r2SCAN meta-GGA gives N at an interstitial site in gamma-Nb5Si3 a binding energy for single-N insertion of 3.88 eV, a relaxation volume of one N interstitial of -0.8 Å3 and a N-induced change in net cell magnetic moment (one atom added) of 0.00 μ_B.
r2SCAN meta-GGA predicts that the (02-21) face of GaZn3Zr2 in R-3m, rhombohedral has an electron work function of 4.01 eV.
HSE06 hybrid DFT gives Ca3GeN3 in R-3, rhombohedral a calculated band gap of 1.25 eV.
r2SCAN meta-GGA predicts that B6Co21Sb2 in Fm-3m, cubic has a volume per atom of 10.0 Å³/atom. When it is measured, the volume is 10.25 Å³/atom (diffraction).
r2SCAN meta-GGA predicts that the (103) face of Cu2Hf in I4/mmm, tetragonal has an electron work function of 4.25 eV.
HSE06+D3 predicts that BaCdOTe in P4/nmm, tetragonal has an enthalpy of formation of -1.44 eV per atom.
r2SCAN+rVV10 predicts that SnTe5 in P-3m1 has an enthalpy of formation of -0.04 eV per atom.
r2SCAN meta-GGA predicts that TaNb3 in Fm-3m has a density ρ of 10.58 g/cm^3, a formation energy with respect to competing phases of 7 meV/atom, a crystal binding energy relative to isolated atoms of 6.81 eV per atom and a total density of states (TDOS) at E_F of 1.38 per eV per atom.